Calculated properties

We ran PBE on Ni8Mn4Ho [Fmm2] and found that its energy of formation is -0.13 eV per atom. When TiVGe2Si2 [F222] (+1.12% shear strain between [001] and [100]) is calculated with MACE-MPA-0 (machine-learned potential), the energy relative to the unstrained cell is 0.654 meV/atom and the shear stress is 1.305 GPa. We ran PBE on SnGe2N4 [R3m] (+0.8% biaxial strain in the (0001) plane) and found that its strain normal to the (0001) plane is -0.312 %. We ran LDA on PbC [P-6m2] and found that its density of states within about 0.2 eV of the Fermi level is 0.544 states/eV per atom, its mean Fermi velocity is 7.633 10⁵ m/s and its energy relative to the R-3m structure is 993.7 meV/atom. When Ga2NAs [P3m1] is calculated with revPBE, the density of states within about 0.2 eV of the Fermi level is 0.135 states/eV per atom. We ran PBE on α-tellurium(IV) oxide [P4_12_12] and found that its energy of formation is -0.77 eV per atom. As measured, it has a formation enthalpy of -1.115 eV per atom. When TiSiO4 [F222] is calculated with PBE, the density is 2.284 g/cm³, the mean distance to the nearest neighbour is 1.694 Å, the lattice constant a is 5.009 Å, the lattice constant b is 10.23 Å, the lattice constant c is 15.89 Å and the mean distance from the Ti site to its 4 nearest neighbours is 1.817 Å. We ran PBEsol on NiPtCo2 [Cmmm] and found that its volume is 11.8 Å³ per atom. When SiC [P3m1] is calculated with LDA, the density of states at the Fermi level is 0.222 states/eV per atom. When Al2LuLaO6 [R32] is calculated with r²SCAN, the mean electron mass is 1.45 electron masses. We ran PBEsol on MnTaB4 [P6_3mc] (spin-paired calculation) and found that its density of states within about 0.4 eV of the Fermi level is 0.511 states/eV per atom and its energy relative to the ferromagnetic start is 55.70 meV per Mn atom. When Al4Te2SeS [P3m1] (+1.5% biaxial strain parallel to (0001)) is calculated with CHGNet 0.3.0+D3(BJ) (machine-learned potential) (remark: without LO-TO splitting), the top optical phonon is 389 cm⁻¹.